Calculated properties

[r²SCAN] Ca3Ag2Al7 [R-3m]: atomic volume = 20.2 A^3/atom [experiment: volume = 20.31 Å³/atom (diffraction)]
[PET-OMat-S (machine-learned potential)] Cu₈Sn₃ [C2/m, no. 12]: atomic volume = 14.9 A^3/atom